Simulation summary

PET-OMat-S (machine-learned potential) gives δ′-NTi₂ (biaxial ε_∥ = +1%, (001) plane) a cell volume per atom of 13.0 Å³/atom. Measurements on unstrained NTi2 (I41/amd) find a volume of 12.58 Å³/atom (diffraction). GGA-PBEsol gives SSe₃TeZn₅ [R3m] an elastic tensor component C13 of 37.33 GPa, an elastic tensor component C33 of 116.9 GPa, an elastic tensor component C44 of 24.41 GPa, a Poisson's ratio (Hill) of 0.304, a v_L (polycrystal) of 4.375 km s⁻¹ and a speed of sound (shear waves, polycrystal) of 2.321 km s⁻¹. vdW-DF3-opt2 gives HfSi [P63/mmc] a DOS near E_F (about ±0.2 eV) of 0.172 states/eV per atom. HSE predicts that HgMoRu [I4mm] has an elastic tensor component C13 of 121.7 GPa, an elastic tensor component C33 of 208.2 GPa, an elastic tensor component C44 of 74.54 GPa, a Poisson's ratio (Hill) of 0.286, a v_L (polycrystal) of 4.492 km s⁻¹ and a speed of sound (shear waves, polycrystal) of 2.458 km s⁻¹. HSE predicts that AlCu₂Nb₃ [P4/mmm] has a DOS near E_F (about ±0.2 eV) of 0.517 states/eV per atom. GGA-PBEsol predicts that CuGe₂LaZn [I4̄m2] (remark: without LO-TO splitting) has a highest optical phonon frequency at Γ of 239 cm⁻¹. r2SCAN+SOC gives Ge₂LaPdZn [I4̄m2] a cell volume per atom of 19.3 Å³/atom. HSE12 gives LaPtSi [I4₁md] (biaxial ε_∥ = -1.5%, (001) plane) (remark: doubtful) an E_strain of 4.969 meV atom⁻¹. r²SCAN predicts that Sc₃Si₅ [P6̄2m] has a lattice parameter a of 6.299 angstrom, a lattice constant c of 3.886 angstrom, a mass per unit volume of 3.423 g/cm3 and a mean NN distance of 2.546 angstrom. GGA-PBEsol predicts that BaInPtZn [R3m] (uniaxial strain ∥ [0001]: +1.5%, transverse dimensions constant) has a lowest optical phonon frequency at Γ (imaginary shown as negative) of 59.28 cm⁻¹. vdW-DF-C09 predicts that O₂S [P2₁2₁2₁] has a lowest optical phonon frequency at Γ (imaginary shown as negative) of 68.52 cm⁻¹. PET-MAD-S 1.6 (machine-learned potential) gives LaNSSr [R3m] a lowest optical phonon frequency at Γ (imaginary shown as negative) of 95.32 cm⁻¹, a Tr(κ_L)/3 at 300 K of 6.182 W/m-K, a phonon thermal conductivity κ_ph in the plane normal to c at 300 K of 6.272 W/m-K, a κ_L along the c axis at 300 K of 6.000 W/m-K and a lattice thermal conductivity (κ_xx + κ_yy + κ_zz)/3 at 300 K with one isotope per element of 6.204 W/m-K. r²SCAN predicts that WRu2Ni [I4/mmm] has a formation energy per atom of 0.04 eV per atom. r2SCAN0 predicts that Ca₄ClIN₂ [P6̄m2] (uniaxially strained by -1% along [112̄0]) has a theoretical VBM–CBM gap of 4.41 eV. r²SCAN gives CdSe [P63/mmc] (remark: doubtful: it includes the strain energy of another functional's geometry) a ΔE relative to the ZB phase of 139.8 meV atom⁻¹. r2SCAN+SOC predicts that layered hexagonal MgMoN₂ (uniaxial strain ∥ [0001]: +2%, transverse dimensions constant) has an E_strain of 6.469 meV atom⁻¹ and a uniaxial normal stress (compression negative) of 10.59 GPa. r²SCAN predicts that B20 CrSi has a cell volume per atom of 11.8 Å³/atom. In the lab, it shows a volume of 12.33 Å³/atom (diffraction). vdW-DF predicts that NiO₆V₂ [C2/m] (remark: doubtful: it includes the strain energy of another functional's geometry) has a formation energy per atom of -2.17 eV per atom. MACE-MPA-0 (machine-learned potential) gives RuPtGaAl [F-43m] a cell volume per atom of 14.0 Å³/atom. r2SCAN+D3(BJ) predicts that S₄Se₆Sn₄Ti [P3m1] (biaxial ε_∥ = +0.75%, (0001) plane) has a theoretical smallest valence-to-conduction band gap at the same k-point of 0.638 eV. GGA-PBEsol gives In₅N₃Sb₂ [R3̄m] (constrained to the In₅N₃As₂ lattice) a mean NN distance of 2.492 angstrom and an average nearest-neighbor distance at the 6-coordinate Sb site of 2.895 angstrom. r²SCAN predicts that BaCa2P2 [P-3m1] has a lattice parameter a of 4.772 angstrom, a lattice constant c of 7.852 angstrom, a mass per unit volume of 2.997 g/cm3 and a mean NN distance of 2.982 angstrom. PET-OMAD-S (machine-learned potential) gives In4PAs2Sb [P-4m2] (remark: without LO-TO splitting) a highest optical phonon frequency at Γ of 291 cm⁻¹. r²SCAN gives FeHf₃Rh₂ [P4/mmm] a formation energy per atom of -0.66 eV per atom. SCAN+rVV10 gives Al₂GaPt₉ [P3̄m1] a formation energy per atom of -0.75 eV per atom. r2SCAN+D3(BJ) gives Cl₇RbSc₂ [Cmmm] (biaxial ε_∥ = +1.5%, (001) plane) a static relative permittivity of 15.3. r2SCAN+rVV10 gives S₂Se₄WZr₂ [P3m1] a mass per unit volume of 6.025 g/cm3, a mean NN distance of 2.585 angstrom, a lattice parameter a of 3.614 angstrom, a lattice constant c of 18.18 angstrom and an average nearest-neighbor distance at the 6-coordinate W site of 2.534 angstrom. HSE predicts that Cl₄CsRb₂Tl [P2/m] has a theoretical smallest valence-to-conduction band gap at the same k-point of 5.228 eV, a polycrystalline shear modulus in the Voigt-Reuss-Hill approximation of 7.31 GPa, a polycrystalline Young's modulus (Hill) of 18.92 GPa, a Poisson's ratio (Hill) of 0.293, a v_L (polycrystal) of 2.651 km s⁻¹ and a speed of sound (shear waves, polycrystal) of 1.434 km s⁻¹. HSE gives Ba2Y2O5 [C2/m] a theoretical smallest valence-to-conduction band gap at the same k-point of 4.556 eV. PET-OMat-S+D3(BJ) (machine-learned potential) gives zircon-type O₄SiZr (biaxial ε_∥ = +1%, (110) plane) an E_strain of 2.084 meV atom⁻¹ and an average in-plane stress (σ_xx + σ_yy)/2 (tensile > 0) of 3.011 GPa. PET-MAD-S 1.6 (machine-learned potential) gives Mo₅Nb [P4/mmm] a lowest optical phonon frequency at Γ (imaginary shown as negative) of 91.34 cm⁻¹. LDA gives AsPPbZn [R3m] (constrained to the ZnSnPAs lattice) a theoretical VBM–CBM gap of 0.00 eV.